Benchmark for MnRhAs (P-62m)

Bulk modulus
- expt.: 117.2 GPa (high-pressure X-ray diffraction)
- calculated, r2SCAN+rVV10: 153 GPa
- calculated, r²SCAN: 147 GPa

Lattice constant c
- expt.: 3.714 Å (diffraction)
- expt.: 3.715 Å (single crystal, neutron diffraction)
- calculated, GGA-PBEsol: 3.59 Å
- calculated, r²SCAN: 3.697 Å

Lattice constant a
- expt.: 6.482 Å (diffraction)
- calculated, GGA-PBEsol: 6.412 Å
- calculated, r²SCAN: 6.506 Å

Volume
- expt.: 15.02 Å³/atom (diffraction)
- calculated, GGA-PBE: 14.77 Å³/atom
- calculated, PET-OMat-S (machine-learned potential): 14.96 Å³/atom
- calculated, r²SCAN: 15.01 Å³/atom
- calculated, GGA-PBEsol: 14.15 Å³/atom
- calculated, r2SCAN+rVV10: 14.83 Å³/atom